Formula  Symmetry  Case  observed  Functional  Remark  Result
Ti3Hf2C2N3  Cm  -  -  GGA-PBEsol  -  minimum first-shell distance around N 2.144 Å; maximum distance from N to its first-shell neighbors 2.254 Å
trigonal ordered Ga0.5Al0.5As  No. 156  -  -  PBE0  -  theoretical minimum direct band gap 1.968 eV
hexagonal close-packed titanium  -  -  volume 17.64 Å³/atom (diffraction)  GGA-PBE  -  cell volume per atom 17.5 Å³/atom
tetragonal germanium oxide  No. 141  -  GeO2 (rutile, P42/mnm): band gap 4.6 eV  GW (G₀W₀@PBE)  -  theoretical minimum direct band gap 5.160 eV
gray selenium  -  -  highest zone-centre phonon 237 cm⁻¹ (trigonal selenium, single crystal, A1, Raman)  GGA-PBE  without LO-TO splitting  highest optical phonon frequency at Γ 230 cm⁻¹
rhombohedral InSc2Y2N5  No. 160  -2.25% [0001] uniaxial strain  -  PET-OMAD-S (machine-learned potential)  -  cell volume per atom 12.5 Å³/atom
Suzuki-type Li6MgCl8  Fm-3m  -  -  PET-MAD-S 1.6 (machine-learned potential)  -  formation energy per atom -2.10 eV atom⁻¹
cubic AlAgTa6  No. 200  ε_biax = +1.5% in the (001) plane, all other strains zero  -  PET-OMat-S (machine-learned potential)  -  strain energy E_s 10.01 meV/atom; average in-plane normal stress (+ tensile, − compressive) 5.764 GPa
GeSi2O6  C2  -  -  PBE+D3(BJ)  -  cell volume per atom 12.9 Å³/atom
trigonal Ta5ZrC6  No. 164  ε_biax = -1% in the (0001) plane  -  PET-OMat-S (machine-learned potential)  -  cell volume per atom 11.3 Å³/atom
tetragonal ordered Ga0.5Al0.5N  No. 123  -3% [001] uniaxial strain  -  GGA-PBE  -  ε_s 40.8
InAl5P6  P3m1  -  -  GGA-PBEsol  -  transverse elastic wave velocity in the polycrystal 3.826 km s⁻¹; Debye temperature (elastic) 458.7 K
cubic AlCa3  No. 225  -  -  DFT-LDA  without LO-TO splitting  highest optical phonon frequency at Γ 201 cm⁻¹
CdSnO3  R32  on the lattice of ZnSnO3  unstrained CdSnO3 (Pnma): optical gap 3.0 eV (at an unstated temperature)  HSE06@PBE  -  theoretical energy band gap 2.63 eV
AlB2-type zirconium diboride  -  -  -  r2SCAN meta-GGA  -  DOS near E_F (about ±0.2 eV) 0.100 states/eV per atom
monoclinic ordered Sn0.25Ge0.25Si0.5O2  No. 10  +1% [010] uniaxial strain  -  SevenNet-0 (machine-learned potential)  -  cell volume per atom 9.6 Å³/atom
rhombohedral ScGa5N6  No. 146  lattice parameters set to Ga5AlN6 values  -  DFT-LDA  -  m_e* 0.24 mₑ
rock-salt rubidium chloride  No. 225  external pressure of 6 GPa  RbCl (Fm-3m) at ambient pressure: volume 35.63 Å³/atom (diffraction)  MACE-MPA-0 (machine-learned potential)  -  cell volume per atom 29.5 Å³/atom
alpha-hafnium  -  -  volume 22.38 Å³/atom (diffraction)  LAK  -  cell volume per atom 23.4 Å³/atom
rhombohedral BaTiO3  R3m  +2% uniaxial strain along [0001]  BaTiO3 (P4mm): band gap 3.3 eV (n-type)  GW (G₀W₀@LDA)  -  theoretical energy band gap 4.53 eV
GdCuInO4  I4mm  at 6 GPa  -  GGA-PBEsol  -  volume strain ε_V -3.546 %
cubic TaSTe  No. 216  lattice parameters set to ReSTe values  -  HSE06+D3(BJ)  -  theoretical energy band gap 0.00 eV
monoclinic ordered Ge0.75Sn0.25  No. 8  -  -  GGA-PBEsol  -  formation energy per atom 0.04 eV atom⁻¹
orthorhombic PtHfSi  No. 62  ε_biax = +1.2% in the (001) plane  PtHfSi (Pnma): a = 6.544, b = 3.88, c = 7.5 Å (X-ray diffraction, on the paper's own axes)  GGA-PBEsol  -  unit cell dimension a 6.603 Å; unit cell dimension b 3.911 Å; unit-cell edge length c 7.431 Å; crystal density 13.90 g/cc; mean distance to the closest neighbouring atom 2.547 Å; minimum first-shell distance around Hf 2.725 Å
trigonal Al2In4P3As3  No. 156  -  -  RPBE  -  hole effective mass (harmonic mean over directions) 0.157 mₑ
SnGeSiS6  Cc  -3% biaxial strain in the (001) plane, other dimensions held  -  GGA-PBE  -  strain energy E_s 7.659 meV/atom; average in-plane normal stress (+ tensile, − compressive) -1.590 GPa
Cr2SSe  P3m1  on the lattice of Mn2SSe  -  GGA-PBEsol  -  net magnetic moment μ 2.00 μB/atom
GeF2  P212121  -  a = 4.682, b = 5.158, c = 8.312 Å (diffraction, on the paper's own axes), density 3.64 g/cm³ (orthorhombic, 298 K)  rev-vdW-DF2  -  unit cell dimension a 4.569 Å; unit cell dimension b 5.193 Å; unit-cell edge length c 7.958 Å; crystal density 3.892 g/cc; mean distance to the closest neighbouring atom 1.908 Å; minimum first-shell distance around F 1.901 Å
monoclinic CuCo4Ru  No. 12  +1.2% [100] uniaxial strain  -  GGA-PBE  -  unit cell dimension a 8.579 Å; unit cell dimension b 2.551 Å; unit-cell edge length c 7.051 Å; crystal density 9.505 g/cc; mean distance to the closest neighbouring atom 2.498 Å; minimum first-shell distance around Ru 2.550 Å
TaAl  P4/mmm  -  -  GGA-PBE  -  lowest ω_opt(Γ) (< 0 if imaginary) 210.8 cm⁻¹
orthorhombic CCoTS  No. 42  +3% strain along [001], no Poisson relaxation  -  PBE+U  -  net magnetic moment μ 0.00 μB/atom
rhombohedral NbLiSe3  No. 167  external pressure of 4 GPa  -  r2SCAN meta-GGA  -  unit cell dimension a 6.680 Å; unit-cell edge length c 16.61 Å; crystal density 5.228 g/cc; mean distance to the closest neighbouring atom 2.470 Å; minimum first-shell distance around Li 2.454 Å; maximum distance from Li to its first-shell neighbors 2.454 Å